DFT (PBEsol) run on Li8SnO6 (space group #148), 9 GPa finished: mean atomic volume = 8.1 Å³/atom; vs observed: Li8SnO6 (R-3) at ambient pressure: volume = 8.77 Å³/atom (diffraction)
LDA+U run on NiO (space group #166) finished: largest single-site spin moment (m_max) = 1.570 μ_B; vs observed: ordered moment = 2 μB (rhombohedral, for Ni, neutron diffraction)
HSE06@PBE run on SrAl2HfO6 (space group #123) finished: computed band-gap energy = 3.95 eV
PET-OMAD-S (machine-learned potential) run on AgI (space group F-43m), +1.5% biaxial strain in the (001) plane finished: E_strain = 0.673 meV/atom, half-trace of the in-plane stress tensor (compression negative) = 0.218 GPa
DFT (PBE) run on LaYH6O6 (space group #174), (0001) biaxial strain, ε = +2.4% finished: electron effective mass = 0.52 m₀
PET-OMAD-S (machine-learned potential) run on diamond-cubic Ge (space group Fd-3m), at 1.5 GPa finished: bulk modulus B = 71 GPa; vs observed: Ge (diamond, Fd-3m) at ambient pressure: bulk modulus = 77.2 GPa (298 K)
DFT (r2SCAN) run on W, (001) biaxial strain, ε = -1.5% finished: DOS within ~0.2 eV of E_F = 0.400 states/eV per atom, average electron speed at the Fermi level = 8.910 10⁵ m/s, E_strain = 13.39 meV/atom, half-trace of the in-plane stress tensor (compression negative) = -9.660 GPa
DFT (LDA) run on Cr2BiBr2I (space group #25) finished: mean atomic volume = 25.8 Å³/atom
DFT (PBEsol) run on Eu6CdIn (space group #187) finished: length of lattice vector a = 7.117 Å, length of lattice vector c = 5.673 Å, density = 7.599 g/cm³, average distance from each atom to its closest neighbor = 3.430 Å
SevenNet-0 (machine-learned potential) run on ordered Zr0.75Ti0.25Si (space group #6) finished: mean atomic volume = 17.1 Å³/atom
DFT (LDA) run on ReMoN2O2 (space group #7), 4 GPa finished: computed band-gap energy = 0.00 eV
DFT (PBEsol) run on FeNi5 (space group #164) (remark: doubtful: it includes the strain energy of another functional's geometry) finished: enthalpy of formation = 0.10 eV atom⁻¹
DFT (r2SCAN) run on CuPt-ordered In0.5Ga0.5As (space group #160) finished: computed band-gap energy = 0.00 eV; vs observed: In0.5Ga0.5As (alloy): band gap = 0.8 eV (polycrystal, 100 K, direct, n = 5e16 to 2.5e18 cm-3, photoconductivity)
CHGNet 0.3.0 (machine-learned potential) run on Ta4MoC5 (space group #166), (10-10) biaxial strain, ε = -0.75% finished: E_strain = 0.945 meV/atom, half-trace of the in-plane stress tensor (compression negative) = -1.812 GPa
PET-OMat-S (machine-learned potential) run on ordered Hf0.5Zr0.25Ti0.25N (space group #65) finished: mean atomic volume = 11.3 Å³/atom
HSE06@PBE run on W3MoO12 (space group Pmm2), +1.5% biaxial strain in the (001) plane finished: computed band-gap energy = 1.93 eV
PET-MAD-S 1.6 (machine-learned potential) run on Nb5CN4 (space group R-3m) finished: enthalpy of formation = -1.06 eV atom⁻¹
DFT (PBEsol) run on MgCo6Ge3Si3 (space group #187), (0001) biaxial strain, ε_∥ = +2.4%, ε_⊥ = 0 finished: DOS within ~0.4 eV of E_F = 0.569 states/eV per atom
DFT (PBEsol) run on Nb2MoO6 (space group P42/mnm), -0.75% uniaxial strain along [001] finished: DOS within ~0.4 eV of E_F = 0.392 states/eV per atom, E_strain = 0.680 meV/atom, uniaxial stress (+ tensile, − compressive) = -2.345 GPa
DFT (r2SCAN) run on SnTiO2Te (space group #25) finished: DOS within ~0.2 eV of E_F = 0.066 states/eV per atom
PET-OMat-S (machine-learned potential) run on IrCuAl2 (space group P4/mmm), -1% biaxial strain in the (100) plane (remark: without LO-TO splitting) finished: maximum zone-center phonon frequency (no LO-TO splitting) = 375 cm^-1
PET-OMat-S (machine-learned potential) run on BaCaTi2O6 (space group P4/mmm), at 8 GPa finished: mean atomic volume = 11.9 Å³/atom
DFT (PBE) run on Ba2SrNiP3 (space group #64) finished: enthalpy of formation = -0.85 eV atom⁻¹
DFT (LDA) run on δ-TiH2, uniaxially strained by +2.4% along [111], zero transverse strain (remark: without LO-TO splitting) finished: maximum zone-center phonon frequency (no LO-TO splitting) = 1331 cm^-1